Calculated properties

According to r²SCAN, tetragonal CrNb15O13 (P4/nmm) has a volume of 13 Å³ per atom. According to r2SCAN+U, tetragonal TiTcO4 (I4_1md) has an energy above competing phases of 8 meV/atom. According to r²SCAN, trigonal CuGe3 (P-3m1) has a density of 5.87 g/cm³, an energy above competing phases of 72 meV/atom, a cohesive energy of 3.81 eV/atom and a states at Fermi level of 0.11 per eV per atom. At the r²SCAN level, orthorhombic Hf3Si5 (Fdd2) shows a calculated band gap of 0.0 eV. According to r²SCAN, tetragonal Rh3PtAl4 (P4/mmm) has a density of 9.39 g/cm³, an energy above competing phases of 40 meV/atom, a cohesive energy of 5.66 eV/atom and a states at Fermi level of 0.28 per eV per atom. At the GGA-PBEsol level, tetragonal Ca2Fe3RhAs4 (P4_2/mcm) shows a shear modulus of 62 GPa and a Young's modulus of 156 GPa. According to r²SCAN, monoclinic Na2YBe2Ni7Al12O36 (Pm) has a formation energy of -2.4 eV per atom. According to r²SCAN, rhombohedral Mg5VO6 (R-3m) has a bulk modulus of 168 GPa. According to r²SCAN, the (10-1) surface of ScBe4C2N (P21/m) has a surface energy of 1.3 J/m². At the optB86b-vdW level, Zn2ScGaS5 (R3m) shows a volume of 20 Å³ per atom. According to r²SCAN, the (001) surface of orthorhombic V6Fe12Ga5Ge (Cmmm) has a surface energy of 2.3 J/m². According to r²SCAN, orthorhombic Ag3InGeO5 (Pna2_1) has a formation energy of -1.0 eV per atom. According to r²SCAN, orthorhombic dinickel boride (Cmce) has a bulk modulus of 251 GPa. Experiment gives Ni2B (I4/mcm) a bulk modulus of 236.8 GPa (powder, high-pressure X-ray diffraction). According to r2SCAN+rVV10, VSCl (F-43m) has a density of 3.43 g/cm³, an energy above competing phases of 19 meV/atom and a cohesive energy of 4.54 eV/atom. At the r2SCAN+U level, monoclinic Mg17Mn3V5O25 (Cm) shows a largest atomic moment of 4.17 μB, a magnetisation of 0.00 T and a lead of parallel spins over the best other order of -137 meV per magnetic atom. At the r²SCAN level, monoclinic Ir2O3F (P2/m) shows a largest atomic moment of 0.21 μB, a magnetisation of 0.00 T, a size of the spin polarisation at Fermi level of 0.00 % and a lead of parallel spins over the best other order of -5 meV per magnetic atom.